Computed values

At the SevenNet-0+D3(BJ) (machine-learned potential) level, In4PSb3 (P-4m2) shows a volume per atom of 32.5 Å3/atom.
At the GGA-PBE level, Pb5STe4 (I4/mmm) (+1.12% shear strain between [001] and [100]) shows an average nearest-neighbor distance of 3.153 angstrom, a shortest center-to-vertex distance in the S coordination polyhedron of 2.980 angstrom and a first-shell S bond distance (max.) of 3.241 angstrom.
At the SCAN level, Pb2FeNbO6 (P4/mmm) (-0.8% biaxial strain in the (001) plane) shows a N(E) within ~0.2 eV of EF of 0.130 states/eV per atom, a spin polarisation in the vicinity of the Fermi level of -65.61 % and a highest spin magnetic moment among all atomic sites of 4.038 μB. Measurements on unstrained PbFe0.5Nb0.5O3 (alloy, rhombohedral perovskite, R3) find an ordered moment of 2.55 μB (polycrystal, for Fe, 4.2 K, neutron diffraction).
According to GGA-PBE, MgZnO2 (R-3m) has a theoretical direct band gap of 2.716 eV. Experiment gives MgZnO2 (alloy, P63mc) a band gap of 4.5 eV (film).
According to SevenNet-0 (machine-learned potential), β-SnTe (biaxially strained by -3% in the (001) plane) has a volume per atom of 31.1 Å3/atom. Measurements on unstrained SnTe (Fm-3m) find a volume of 31.45 Å³/atom (diffraction).
At the GGA-PBE level, Ba2ZrSnO6 (P4/mmm) shows an εs of 30.6.
At the GGA-PBEsol level, FeRu (Pm-3m) shows a ΔEf of 0.21 eV/atom.
At the PET-MAD-S 1.6 (machine-learned potential) level, MgCdHg2Se4 (Pmm2) shows a bulk modulus B0 of 47 GPa.
At the SevenNet-l3i5 (machine-learned potential) level, MnZnOS (P3m1) (-0.75% uniaxial deformation along [0001]) shows an E_strained − E_unstrained of 0.187 meV per atom and an applied uniaxial stress (σ > 0 for tension) of -0.471 GPa.
According to PET-OMAD-S (machine-learned potential), monoclinic WO3 (P21/c) has a volume per atom of 13.8 Å3/atom. As measured, it has a volume of 13.24 Å³/atom (diffraction).
At the RPBE level, NiCo2Ge (Fm-3m) shows a N(E) within ~0.2 eV of EF of 1.137 states/eV per atom, an average Fermi velocity of 2.466 10⁵ m/s, a spin polarisation in the vicinity of the Fermi level of -56.95 % and a highest spin magnetic moment among all atomic sites of 1.168 μB.
According to GGA-PBE, Ge2Sb2Te5 (Cm) (biaxially strained by +2% in the (001) plane) has a lattice parameter along the a axis of 13.94 angstrom, a lattice constant b of 6.240 angstrom, a cell parameter along the c axis of 9.749 angstrom, a crystal density of 5.693 g/cm3, an average nearest-neighbor distance of 2.848 angstrom and a shortest center-to-vertex distance in the Sb coordination polyhedron of 2.890 angstrom. As measured, unstrained Ge2Sb2Te5 (trigonal, P-3m1) has a density of 6.441 g/cm³ (X-ray density).